Computed values

Crystal & Symmetry & Theory & Calculated E$_{g}$ [eV] & observed \\
\hline
Li$_{2}$TlMgSbSe$_{4}$ & P6$_{3}$mc & HSE06 hybrid DFT & 1.1 & - \\
HgCdTe2 & I-42m & r2SCAN+rVV10 & 1.2 & - \\
OsGa$_{2}$ & Fddd & HSE06 hybrid DFT & 1.3 & - \\
LaNbO$_{4}$ & I4$_{1}$/a & evGW0 & 6.8 & LaNbO4 (monoclinic fergusonite, C2/c): band gap = 4.35 eV (powder, UV-vis diffuse reflectance) \\